First-principles data

Task: estimate the DFT (r2SCAN) result for Al$_{4}$N$_{2}$AsSb (P$\bar{4}$m2).
Answer: electronic DOS in a window of about ±0.2 eV centered on the Fermi energy 0.196 states/eV per atom

Q: What does WC give for Pd$_{5}$AuBi (P4/mmm)?
A: The electronic DOS in a window of about ±0.2 eV centered on the Fermi energy is 0.659 states/eV per atom.

Task: estimate the DFT (r2SCAN) result for Ag5Li3 (P4/mmm) (at 12 GPa).
Answer: electronic DOS in a window of about ±0.2 eV centered on the Fermi energy 0.303 states/eV per atom

Q: What does r2SCAN+SOC give for ε-Fe$_{3}$Ge (+2.4% uniaxial strain along [0001])?
A: The electronic DOS in a window of about ±0.2 eV centered on the Fermi energy is 0.537 states/eV per atom, the maximum site-projected spin moment is 2.531 μB and the highest atom-resolved orbital moment m$_{L}$ in absolute value is 0.051 μB.
Experiment gives unstrained Fe3Ge (hexagonal kagome, Mn3Sn type, P63/mmc) an ordered moment of 2 μB (for Fe).

Q: What does HSE03 give for Ti3V3C4 (P3m1)?
A: The electronic DOS in a window of about ±0.2 eV centered on the Fermi energy is 0.342 states/eV per atom, the spin polarisation near the Fermi level is 9.61 % and the maximum site-projected spin moment is 0.927 μB.

Q: What does hybrid DFT (HSE06) give for NbPd2 (Immm)?
A: The electronic DOS in a window of about ±0.2 eV centered on the Fermi energy is 0.482 states/eV per atom and the avg. Fermi velocity v$_{F}$ is 6.765 10⁵ m/s.

Q: What does hybrid DFT (HSE06) give for Ir$_{3}$Si (I4/mcm)?
A: The electronic DOS in a window of about ±0.2 eV centered on the Fermi energy is 0.391 states/eV per atom.

Q: What does LDA (VWN) give for Fe$_{2}$CoNi (P4/mmm) (-1.5% biaxial strain in the (110) plane)?
A: The electronic DOS in a window of about ±0.2 eV centered on the Fermi energy is 1.179 states/eV per atom, the avg. Fermi velocity v$_{F}$ is 2.368 10⁵ m/s, the spin polarisation near the Fermi level is -72.71 % and the maximum site-projected spin moment is 2.584 μB.

Task: estimate the DFT-PBEsol result for Nb$_{5}$Te$_{4}$ (I4/m) (+1% biaxial strain in the (001) plane, other dimensions held).
Answer: electronic DOS in a window of about ±0.2 eV centered on the Fermi energy 0.592 states/eV per atom, E$_{strain}$ 2.651 meV atom⁻¹ and avg. in-plane stress (+ = tension) 2.309 GPa

Q: What does v2-sregTM give for Ru$_{4}$Pt$_{3}$ (I4/mmm)?
A: The electronic DOS in a window of about ±0.2 eV centered on the Fermi energy is 0.862 states/eV per atom.

Q: What does AM05 give for Cr3Si-type triniobium aluminide?
A: The electronic DOS in a window of about ±0.2 eV centered on the Fermi energy is 1.537 states/eV per atom, the elastic constant C$_{11}$ is 264.7 GPa, the elastic constant C$_{12}$ is 124.8 GPa and the elastic constant C$_{44}$ is -43.32 GPa.

Q: What does DFT-PBEsol give for SrLi$_{4}$Ge$_{3}$ (P4/mmm)?
A: The electronic DOS in a window of about ±0.2 eV centered on the Fermi energy is 0.444 states/eV per atom, the Hill shear modulus is 18.32 GPa, the Hill-averaged Young's modulus is 46.07 GPa, the elastic constant C$_{11}$ is 55.27 GPa, the elastic constant C$_{12}$ is 23.59 GPa and the elastic constant C$_{13}$ is 20.81 GPa.